Simulation summary

compound & symmetry & system & functional & remark & result & experimental value \\
\hline
InGaO3 II & - & on the r2SCAN structure & DFT-HSE06 & - & calculated lowest direct bandgap 3.51 eV & InGaO3 (β-Ga2O3 type, C2/m): band gap = 3.3 eV (approximate) \\
alpha-NbO2 & I41/a & - & LAK & - & compression modulus 218 GPa & bulk modulus = 235.42 GPa (tetragonal, 296 K, adiabatic, Hill average from single-crystal constants, ultrasonic pulse) \\
monoclinic SnGeS3 & P21/c & - & BLYP & it relaxed far from the starting structure & ΔHf -0.40 eV/atom & - \\
chalcopyrite CuGaSe2 & - & - & rVV10 & - & P-wave velocity 4.26 km/s; transverse sound velocity 2.26 km/s; ΘD 261 K & Debye temperature = 280 K (chalcopyrite) \\
cubic Ru2VGe & Fm-3m & - & LAK & - & calculated band gap 0.00 eV & - \\
monoclinic BaGa2Si2O8 & C2/c & - & B3LYP & - & calculated lowest direct bandgap 6.16 eV & - \\
powellite (CaMoO4) & - & - & rVV10 & - & calculated band gap 3.22 eV & band gap = 3.87 eV (powder, optical band gap) \\
hexagonal Lu & P63/mmc & - & revPBE & - & spin moment of lutetium 0.00 Bohr magnetons & - \\
ferroelectric NaNO2 & - & - & DFT-HSE06 & - & calculated lowest direct bandgap 4.70 eV & optical gap = 3.14 eV (293 K) \\
bcc Fe & - & - & DFT-PBE & - & stiffness matrix element C33 284 GPa; stiffness matrix element C44 105 GPa; stiffness matrix element C66 105 GPa & C44 = 116.5 GPa (single crystal, 298 K, adiabatic) \\
chalcopyrite AgGaS2 & - & - & r2SCAN+D4 & - & P-wave velocity 4.52 km/s; transverse sound velocity 2.02 km/s; ΘD 242 K & Debye temperature = 255 K (T → 0 K) \\
α-AgGaO2 & - & - & HSEsol & - & orientation-averaged shear modulus G 51.1 GPa; isotropic Young's modulus 139 GPa; ν_iso 0.364; stiffness matrix element C11 272 GPa; stiffness matrix element C12 98.5 GPa; stiffness matrix element C13 88.0 GPa & - \\
rock-salt MgS & Fm-3m & - & HSEsol & of the electrons alone, at long wavelengths & refractive index n 2.24; birefringence 0.000 & refractive index = 2.271 (B1, at 589 nm) \\
hexagonal HoMnO3 & P63cm & - & MS2 & - & a-axis lattice constant 6.053 Å; cell length c 11.403 Å & a = 6.134, c = 11.406 Å (hexagonal, polycrystal, 298 K, X-ray diffraction) \\
orpiment (As2S3) & P21/c & - & optB86b-vdW & - & ΔHf -0.16 eV/atom & formation enthalpy = -92 kJ/mol (with the value derived for the crystal, at 298 K, by fluorine combustion calorimetry) \\
fluorite-type CoSi2 & - & - & B3LYP & - & ΔHf -0.10 eV/atom & formation enthalpy = -23.6 kcal/mol, or -0.341 eV/atom (CaF2 type, 298 K) \\
spinel LiTi2O4 & Fd-3m & - & vdW-DF2 & - & magnetic moment 0.00 μB/atom & - \\
cubic Eu3S4 & I-43d & - & LAK & - & a-axis lattice constant 8.708 Å & a = 8.537 Å (Th3P4 type) \\
spinel FeCr2S4 & Fd-3m & - & r2SCANh & - & magnetic moment 0.29 μB/atom & saturation moment per atom = 0.214 μB (spinel) \\
fluorite-type LuH2 & - & - & optB86b-vdW & - & ΔHf -0.71 eV/atom & formation enthalpy = -208 kJ/mol \\
Mg7Si4O14(OH)2 & C2 & - & MS2 & in the model cell's axes, which needn't be the real crystal's & stiffness matrix element C11 265 GPa; stiffness matrix element C12 69.0 GPa; stiffness matrix element C13 91.8 GPa; stiffness matrix element C33 289 GPa; stiffness matrix element C44 91.7 GPa; stiffness matrix element C66 86.0 GPa & - \\
antifluorite Li2Te & - & on the r2SCAN structure & diffusion Monte Carlo & - & cohesive energy 3.11 eV/atom & cohesive energy = 2.97 eV per atom (heats of formation) \\
rhombohedral CuSiO3·H2O & R-3 & - & B3LYP & - & calculated band gap 4.10 eV & band gap = 3.8 eV (rhombohedral dioptase, hexahydrate, powder, 300 K, UV-VIS reflectance) \\
fluorite EuF2 & - & - & B3LYP & - & V/N 17.1 Å³/atom & volume = 16.23 Å³/atom (diffraction) \\
LiBH4 & Pnma & - & r2SCANh & - & calculated lowest direct bandgap 8.34 eV & - \\
triclinic Ag6Mo10O33 & P-1 & - & HSE06+D3 & - & calculated lowest direct bandgap 3.32 eV & - \\
α-WB & - & - & MS2 & - & V/N 10.2 Å³/atom & volume = 10.27 Å³/atom (diffraction) \\
NdB6 & Pm-3m & - & LAK & - & orientation-averaged shear modulus G 117 GPa; isotropic Young's modulus 289 GPa; ν_iso 0.232; stiffness matrix element C11 482 GPa; stiffness matrix element C12 28.9 GPa; stiffness matrix element C13 28.9 GPa & C11 = 469 GPa (single crystal, 200 K, ultrasonic), C12 = 73 GPa (single crystal, 200 K, ultrasonic) \\
orthorhombic Fe2TiO4 & Imma & - & DFT-PBEsol & - & ΔHf -1.86 eV/atom & Fe2TiO4 (alloy, Fd-3m): formation enthalpy = -1491 kJ/mol (298.15 K, assessed from experimental phase-equilibrium data) \\
beta-KBiSe2 & - & - & MS2 & - & ΔHf -0.82 eV/atom & - \\
monoclinic K3Ta2AsS11 & Cc & - & HSE06+D3 & - & V/N 23.1 Å³/atom & volume = 24.22 Å³/atom (100 K, diffraction) \\
orthorhombic CsGeB3O7 & Pna21 & - & B3LYP & - & calculated lowest direct bandgap 6.70 eV & band gap = 5.76 eV \\